Simulation summary

When Co in I-43m is calculated with DFT (PBE), the near-Fermi-level density of states (DOS, window half-width ≈ 0.4 eV) is 1.071 states/eV per atom, the degree of spin polarisation around EF is -71.41 % and the maximum spin magnetic moment on a single atom is 1.864 μ_B. Measurements on Co (P63/mmc) find an ordered moment of 1.71 μB (powder, for Co).